Calculated properties

PET-OMAD-S (machine-learned potential) gives MgHg2O3 [P3m1, trigonal] a cell volume per atom of 15.2 Å³/atom.
PBEsol predicts that Ru3LiSi2 [P4/mmm, tetragonal] has a cell volume per atom of 12.2 Å³/atom.
BEEF-vdW predicts that 1T-VSe2 (remark: doubtful: it relaxed to a cell whose proportions differ from the given one's by over 8%) has a cell volume per atom of 21.8 Å³/atom.
r2SCAN predicts that Pb3ZnSeTe3 [Pm, monoclinic] has a cell volume per atom of 35.4 Å³/atom.
HSE06 predicts that Cs2AuCdI [P4/nmm] (at 4 GPa) has a cell volume per atom of 35.6 Å³/atom.
r2SCAN gives CdHg2Zn2Se5 [Imm2] a cell volume per atom of 26.5 Å³/atom.
GFN1-xTB (tight binding) predicts that B20 CoSi [P2_13, cubic] has a cell volume per atom of 11.5 Å³/atom.
LDA gives BaBi2ZrO6 [R-3, rhombohedral] (under 4.5 GPa) a cell volume per atom of 15.8 Å³/atom.
PBEsol gives double perovskite Ba2ScSbO6 a cell volume per atom of 13.7 Å³/atom.
r2SCAN+rVV10 gives Pd4Al3Ga [Im-3m, cubic] a cell volume per atom of 14.1 Å³/atom.
HSE06 gives CSi2Ge3 [Imm2, orthorhombic] a cell volume per atom of 17.8 Å³/atom.
PET-MAD-S 1.6 (machine-learned potential) gives WNbCSn [P-3m1, trigonal] a cell volume per atom of 15.2 Å³/atom.
BEEF-vdW gives Mg3P2 [P-3m1, trigonal] a cell volume per atom of 19.6 Å³/atom. Experimentally, Mg3P2 (Pn-3m) has a volume of 20.75 Å³/atom (diffraction).
vdW-DF-cx predicts that In4GaP2Sb3 [R3m, rhombohedral] (+2.4% isotropic strain within the (0001) plane) has a cell volume per atom of 31.5 Å³/atom.
HSE06 predicts that Sr3CaSe8 [P2] (+2.4% uniaxial strain along [001]) has a cell volume per atom of 28.7 Å³/atom.
PET-OMAD-S (machine-learned potential) predicts that InB4PSbAs3 [P1, triclinic] has a cell volume per atom of 16.1 Å³/atom.